Calculated properties

Measurements on Ag3In (alloy, P63/mmc) find a Young's modulus of 82.3 GPa (303 K, nanoindentation).
Q: What does rVV10 give for alpha′-Ag3In (space group Pm-3m)?
A: The Fermi-surface average of v_F is 11.69 10⁵ m/s, the isotropic shear modulus μ (Hill approximation) is 19.44 GPa, the Young's modulus E in the Hill approximation is 53.85 GPa, the elastic tensor component C11 is 89.84 GPa, the elastic tensor component C12 is 72.37 GPa and the elastic tensor component C44 is 32.93 GPa.